Computed values

Measurements on C22H12N2O2S (P-1) at ambient pressure find a volume of 10.21 Å³/atom (173 K, diffraction). Calculations on C22H12N2O2S (P-1) (at 4 GPa) with HSE06+D3(BJ) yield a mean atomic volume of 8.3 Å3/atom. Experiment gives C28H24N2O4S4 (P-1) at ambient pressure a volume of 10.78 Å³/atom (296 K, diffraction). Calculations on C₂₈H₂₄N₂O₄S₄ (P1̄) (pressurized to 2 GPa) with HSE06+D3(BJ) yield a mean atomic volume of 9.1 Å3/atom.